Calculated properties

| Crystal | Symmetry | System | Method | Remark | Magnetic moment per atom [Bohr magnetons per atom] | lab value |
|---|---|---|---|---|---|---|
| PbRuSe₄ | Cmmm | - | vdW-DF-cx | - | 0.0 | - |
| MnO2 | Pnnm | - | LDA+U | not the ground state | 1.0 | - |
| Eu3Ir4Ge16 | I4/mmm | - | PBE+U | - | 0.3 | - |
| HfCoNiSi2 | I-4m2 | +1.5% biaxial strain in the (100) plane, other dimensions held | PBE | - | 0.2 | - |
| Ti₂V₂Mn₂FeCo | P4mm | -2% uniaxial deformation along [001] | PBEsol | - | 0.1 | - |
| EuZnAlP₂ | P2₁/m | +2.25% strain along [010], no Poisson relaxation | PBE | - | 1.4 | - |
| Nb₂CrFe | P4/mmm | - | PBE | - | 0.1 | - |
| Cs₂TlVO₄ | P2₁/m | - | PBE+U | - | 0.0 | - |
| NbMnN | I4₁md | - | WC | - | 0.0 | - |
| Pt₃Fe₂Ni₅ | P4/mmm | - | PBE | - | 0.9 | - |
| WVS₄ | P3̄m1 | - | PBE+D3(BJ) | - | 0.1 | - |
| PdCo3 | P-6m2 | - | SCAN | - | 1.4 | - |
| Fe₂SSe | I2₁2₁2₁ | using the Mn₂SSe cell parameters | PBE | - | 0.0 | - |
| Au₄CoIn₂Sn | Pmm2 | - | PBE | - | 0.2 | - |
| BaFe2TiO6 | R3 | +1% uniaxial strain along [0001] | HSEsol | - | 0.0 | - |
| TiNbO₄ | I4̄m2 | - | PBE | - | 0.1 | - |
| MnVO₄ | Pmn2₁ | +4.5% [100]/[001] shear strain | PBE | - | 0.7 | - |
| Na2Ni2B2O7 | Cc | - | PBE+U | - | 0.0 | - |
| AgCu3V4O12 | Immm | - | PBE+U | - | 0.0 | - |
| Co4AlSiO8 | F-43m | +2.4% uniaxial strain along [111] | PBE | - | 0.9 | - |
| Fe | Fm-3m | spins ferromagnetic | PBEsol | doubtful | 0.1 | Fe (bcc, Im-3m): saturation moment per atom 2.2 μB (0 K) |
| Na₄HgVO₅ | Cmcm | - | r²SCAN | - | 0.0 | - |
| GdPtCu5 | Pnma | - | PBE+U | - | 1.0 | - |
| LaAgV₂O₆ | P4/mmm | P = 8 GPa | WC | - | 0.1 | - |
| MnCo₃PbGe₃ | R3 | - | optB88-vdW | - | 0.3 | - |
| Mn₂Ge₂Se₃Te | Pm | -2.4% strain along [100], no Poisson relaxation | LDA | - | 1.2 | - |
| La5Re3NiO16 | P-1 | - | PBE+U | - | 0.0 | - |
| Fe₂PtNi | P2/m | - | PBE | - | 1.6 | - |
| Ba₂NiReO₆ | Fm3̄m | - | r²SCAN | - | 0.2 | saturation moment per atom 0.1 μB |
| Cu₂CoSiS₄ | I4̄2m | P = 5 GPa | LDA | - | 0.0 | - |
| MnGa2Se4 | I-42m | -1.6% biaxial strain in the (001) plane | LDA | - | 0.0 | - |
| Ti₂MnFe | P4/mmm | under biaxial strain of +1.5% in the (001) plane | PBE | - | 0.1 | - |